First-principles data

rhombohedral aluminium oxide in R3m (+1.6% [0001] uniaxial strain) was studied in LDA, where its volume equals 9 Å³/atom. In the lab, unstrained Al2O3 (R-3c) shows a volume of 8.53 Å³/atom (diffraction). Within PBE, CaCu5-type YCu5 in P6/mmm is found to have a volume of 15 Å³/atom. Experiment gives YCu5 (P6/mmm) a volume of 14.81 Å³/atom (diffraction). trigonal YInGa2O6 in P-3m1 (biaxial ε∥ = -3%, (0001) plane) was studied in PBEsol, where its volume equals 12 Å³/atom. Within PBE, cubic Mo6CoIr in Pm-3 (biaxial ε∥ = -0.75%, (111) plane) is found to have a volume of 15 Å³/atom. Within LDA, 4H-germanium is found to have a volume of 22 Å³/atom. Experimentally, Ge (Fd-3m) has a volume of 22.63 Å³/atom (298 K, diffraction). trigonal HfNb2V3N6 in P3m1 (+2% [11-20] uniaxial strain) was studied in SevenNet-0 (machine-learned potential), where its volume equals 10 Å³/atom. aluminum nitride (biaxial ε∥ = +2%, (0001) plane) was studied in MEAM (force field), where its volume equals 11 Å³/atom. In experiments on unstrained AlN (P63mc), the volume is 10.43 Å³/atom (diffraction). Within PET-OMAD-S (machine-learned potential), monoclinic Ti5MoIr6 in Pm (biaxial ε∥ = -1.5%, (010) plane) is found to have a volume of 14 Å³/atom. Within GFN1-xTB (tight binding), Ga2PAs in Cm (+1.5% uniaxial strain along [100]) is found to have a volume of 23 Å³/atom. Within SevenNet-l3i5 (machine-learned potential), CdAg2Ge in Fm-3m is found to have a volume of 19 Å³/atom. Within PBE, orthorhombic InGaAsSb in P2221 is found to have a volume of 30 Å³/atom. Within PET-OMat-S (machine-learned potential), Ni2GaAs in Pmc21 is found to have a volume of 14 Å³/atom. Within r²SCAN, monoclinic Ga4As3Sb in Cm is found to have a volume of 24 Å³/atom. Within PBE+D3(BJ), L12 NbRu3 in Pm-3m (-0.8% biaxial strain in the (001) plane) is found to have a volume of 14 Å³/atom. Within PBE, tetragonal SrCaSn2O6 in P4/mmm is found to have a volume of 14 Å³/atom. Within r²SCAN, hexagonal Sc6FeTe2 in P-62m is found to have a volume of 22 Å³/atom. Within PBEsol, Ta4N5 in I4/m is found to have a volume of 11 Å³/atom. Within PBE, cubic rubidium sulphide is found to have a volume of 40 Å³/atom. Measurements on it find a volume of 37.31 Å³/atom (diffraction). monoclinic In2GaAlN4 in Cm was studied in GFN1-xTB (tight binding), where its volume equals 15 Å³/atom. Within r²SCAN, tetragonal Ta3Si5 in P4/mmm (at 15 gigapascals) is found to have a volume of 14 Å³/atom. rhombohedral PdNi in R-3m (biaxial ε∥ = +1.5%, (0001) plane) was studied in PBEsol, where its volume equals 13 Å³/atom. monoclinic Sn2SSe in P21/m was studied in rev-vdW-DF2, where its volume equals 26 Å³/atom. tetragonal HfSiS in P4/nmm (biaxial ε∥ = +2%, (001) plane) was studied in PBE, where its volume equals 17 Å³/atom. As measured, unstrained HfSiS (P4/nmm) has a volume of 16.52 Å³/atom (diffraction). monoclinic Sc4AlN5 in C2/m was studied in PBE, where its volume equals 11 Å³/atom. Within PBE+D3(BJ), trigonal ReSSe in P-3m1 is found to have a volume of 18 Å³/atom. Within PBE+U, monoclinic Sr3InMnO6 in C2/c is found to have a volume of 14 Å³/atom. Within MACE-MPA-0 (machine-learned potential), orthorhombic Ga3AsSb2 in Imm2 is found to have a volume of 28 Å³/atom. Within MACE-MPA-0+D3(BJ) (machine-learned potential), tetragonal HfZr3O8 in P-4m2 (biaxial ε∥ = +1.5%, (001) plane) is found to have a volume of 12 Å³/atom. monoclinic TiZrSe2Te2 in Pm was studied in optB88-vdW, where its volume equals 27 Å³/atom. tetragonal La2RuAlO6 in P4/mmm (at 8 gigapascals) was studied in LDA, where its volume equals 11 Å³/atom. Within PET-OMAD-S (machine-learned potential), β′-AgZn in Pm-3m (-0.5% uniaxial strain along [111]) is found to have a volume of 15 Å³/atom. In experiments on unstrained AgZn (Pm-3m), the volume is 15.72 Å³/atom (diffraction). NiCo2Ge2 in P3m1 was studied in PBE, where its volume equals 13 Å³/atom.